{"formula": "Mg₂SnSiN₄", "sg": "No. 82", "xc": "DFT-PBEsol", "bulk modulus K [GPa]": 151}
{"formula": "Al₂NP (112̄0)", "sg": "No. 160", "case": "5.2 Å film", "xc": "DFT-PBE", "electron affinity (EA) [eV]": 4.4}
{"formula": "chalcopyrite AgAlS₂", "sg": "No. 122", "xc": "LDA+U", "theoretical largest gap near EF [eV]": 1.755, "theoretical energy gap between occupied and unoccupied states [eV]": 1.755, "observed": "band gap = 3.13 eV (single crystal, room-temperature gap)"}
{"formula": "Ta₂WNb₂MoC₃N₃", "sg": "No. 8", "xc": "rev-vdW-DF2", "V/N [A^3/atom]": 11}
{"formula": "PtNiSi2", "case": "(010) film, about 12 Å thick (on the ordered crystal's own axes), with Ir for the outermost Pt", "xc": "DFT-PBE", "workfunction [eV]": 4.9}
{"formula": "Sn₃N₄", "sg": "No. 159", "case": "substitutional S impurity at the N site (SN) (site 2 of 4), 1 in 16", "xc": "DFT-PBE", "lattice constant a [angstrom]": 9.412, "unit cell dimension c [angstrom]": 6.653, "average nearest-neighbor distance at the 3-coordinate dopant site [angstrom]": 2.494, "change in cell volume per atom [%]": 4.673}
{"formula": "HfZr₂TiN₄", "sg": "No. 10", "case": "substitutional S impurity at the N site (SN) (next to 2 Hf, 1 Ti and 3 Zr), 25% S", "xc": "DFT (r2SCAN)", "DOS within ~0.4 eV of EF [states/eV per atom]": 0.339}
{"formula": "HfSn₂", "case": "(0001)-oriented film, about 13 Å thick", "xc": "DFT-PBEsol", "workfunction [eV]": 4.1}
{"formula": "wurtzite AgBr (112̄0)", "case": "13.1 Å film", "xc": "PET-MAD-S 1.6 (machine-learned potential)", "surface energy σ [J/m^2]": 0.1}
{"formula": "ZrSnSe4", "sg": "Imma", "case": "(110) surface, 10.9 Å film", "xc": "DFT-PBE", "surface energy σ [J/m^2]": 0.2}
{"formula": "Ca₂Si₃C", "sg": "No. 155", "case": "neutral C vacancy defect (VC), 24-atom cell", "xc": "DFT-PBE", "DOS within ~0.4 eV of EF [states/eV per atom]": 0.292}
{"formula": "4H-Cu", "sg": "P63/mmc", "case": "neutral O interstitial, 36-atom cell, from the pure elements", "xc": "rSCAN", "remark": "doubtful: it includes the strain energy of another functional's geometry", "energy of formation [eV]": 0.0}
{"formula": "La2LiAg3", "sg": "R-3m", "xc": "TPSS", "DOS within ~0.4 eV of EF [states/eV per atom]": 1.001}
{"formula": "TiMoN2", "sg": "P3m1", "case": "neutral N vacancy (site 2 of 4), 32-atom cell", "xc": "DFT (r2SCAN)", "DOS within ~0.4 eV of EF [states/eV per atom]": 0.553}
{"formula": "SrCaSi", "sg": "No. 62", "case": "neutral antisite Ca on the Sr sublattice (CaSr), 24-atom cell, from the pure elements", "xc": "DFT-PBEsol", "energy of formation [eV]": 0.0}
{"formula": "In₂ScGaAl₂N₆", "sg": "No. 8", "xc": "DFT-PBE", "crystal density [g cm⁻³]": 5.072, "mean nearest-neighbor separation [angstrom]": 1.980, "lattice constant a [angstrom]": 12.27, "b-axis lattice constant [angstrom]": 3.342, "unit cell dimension c [angstrom]": 7.942, "∠(a, c) of the conventional cell [degrees]": 104.1}
{"formula": "LaPdGa₃", "sg": "No. 119", "xc": "PET-OMat-S (machine-learned potential)", "heat of formation [eV atom⁻¹]": -0.7}
{"formula": "zincblende ZnSe (110)", "case": "8.0 Å film", "xc": "DFT-PBEsol", "ionization potential [eV]": 5.7, "observed": "ionisation energy = 6.82 eV ((110) face, photothreshold)"}
{"formula": "Au", "case": "(111) film, about 7 Å thick", "xc": "RPBE", "theoretical band gap [eV]": 0.0}
{"formula": "HfZr₄N₅", "sg": "No. 12", "case": "neutral Zr vacancy defect (VZr) (site 1 of 2), 30-atom cell, from the pure elements", "xc": "PET-MAD-S 1.6 (machine-learned potential)", "energy of formation [eV]": 2.4}
{"formula": "Sc₂InN₃", "sg": "No. 139", "xc": "DFT (r2SCAN)", "lattice constant a [angstrom]": 3.223, "unit cell dimension c [angstrom]": 13.75}
{"formula": "Fe₃Ni₂", "sg": "No. 12", "case": "neutral interstitial O (Oᵢ), 30-atom cell, Ni-rich", "xc": "DFT (r2SCAN)", "remark": "doubtful: it includes the strain energy of another functional's geometry", "energy of formation [eV]": -0.9}
{"formula": "BiTeCl", "sg": "No. 186", "case": "nanosheet, 2 layers", "xc": "HSE06@PBE", "remark": "doubtful", "ionization potential [eV]": 7.2}
{"formula": "RbLiSe", "sg": "P4/nmm", "case": "Pt substituting for Li, 1 in 8", "xc": "DFT (r2SCAN)", "net μ_spin per cell [μB]": 0.999, "maximum spin magnetic moment on a single atom [μB]": 0.560}